GGA-PBE predicts that PdPb4 [Ccce] has a mean atomic volume of 29 Å³/atom.
MACE-MPA-0 (machine-learned potential) gives Mg2TlInH6 [P4/mmm] ((1,1) superlattice) a mean atomic volume of 13 Å³/atom.
GGA-PBEsol predicts that ordered Cd0.25Hg0.25Zn0.5Te [P3m1] ((1,1) superlattice) has a mean atomic volume of 31 Å³/atom.
In the lab, PdBr2 (C2/c) shows a volume of 27.39 Å³/atom (diffraction). LDA gives PdBr2 (palladous bromide) [C2/c] a mean atomic volume of 24 Å³/atom.
When SrZrO3 (Pnma) is measured, the volume is 13.79 Å³/atom (diffraction). GGA-PBEsol gives cubic strontium zirconium trioxide [Pm-3m] a mean atomic volume of 14 Å³/atom.
LDA gives BAlAs2 [P3m1] a mean atomic volume of 18 Å³/atom.
GGA-PBE gives HfTiCN [C2/m] ((1,1) superlattice) a mean atomic volume of 11 Å³/atom.
MACE-MPA-0 (machine-learned potential) gives PdRuNi2Ge2Si2 [Pm] ((2,2) superlattice) a mean atomic volume of 14 Å³/atom.
Experimentally, Rh (Fm-3m) has a volume of 13.75 Å³/atom (diffraction). GGA-PBE gives fcc elemental rhodium a mean atomic volume of 14 Å³/atom.
GGA-PBE predicts that ScNbO4 [Cmmm] has a mean atomic volume of 12 Å³/atom.
GGA-PBEsol predicts that ordered Sc0.5Al0.25Ga0.25N [P3m1] ((2,2) superlattice) has a mean atomic volume of 13 Å³/atom.
PET-OMat-S (machine-learned potential) gives CoCu [P4/mmm] ((1,1) superlattice) a mean atomic volume of 11 Å³/atom.
Stillinger-Weber (force field) gives ordered Cd0.5Zn0.5S0.5Se0.5 [P3m1] a mean atomic volume of 24 Å³/atom.
Measurements on BaFBr (P4/nmm) find a volume of 25.20 Å³/atom (diffraction). PET-MAD-S 1.6 (machine-learned potential) predicts that matlockite-type BaFBr [P4/nmm] has a mean atomic volume of 26 Å³/atom.
GGA-PBEsol gives SrScSi4 [I-4m2] a mean atomic volume of 20 Å³/atom.
MACE-MPA-0 (machine-learned potential) gives AlInGa2As4 [P-4m2] (2 + 2 superlattice) a mean atomic volume of 25 Å³/atom.
GGA-PBE gives hexagonal MnNiGe [P63/mmc] a mean atomic volume of 13 Å³/atom.
PET-MAD-S 1.6 (machine-learned potential) predicts that ordered In0.5Al0.5As0.25P0.25Sb0.5 [Pmm2] ((1,1) superlattice) has a mean atomic volume of 28 Å³/atom.
In experiments on BaTiO3 (Pm-3m), the volume is 13.14 Å³/atom (298 K, diffraction). GGA-PBEsol gives cubic barium metatitanate [Pm-3m] a mean atomic volume of 13 Å³/atom.
revPBE gives TaInSe2 [P-6m2] a mean atomic volume of 25 Å³/atom.
PET-MAD-S 1.6 (machine-learned potential) gives ordered Hf0.25Zr0.25Ti0.5Ge [Pmm2] ((1,1) superlattice) a mean atomic volume of 17 Å³/atom.
GGA-PBE predicts that CoRuO3 [R3c] (remark: not the ground state) has a mean atomic volume of 10 Å³/atom.
GGA-PBEsol gives BaAl2Ga2 [I4/mmm] ((1,1) superlattice) a mean atomic volume of 22 Å³/atom.
GGA-PBEsol gives Sr2NbTiO6 [P4/mmm] a mean atomic volume of 12 Å³/atom.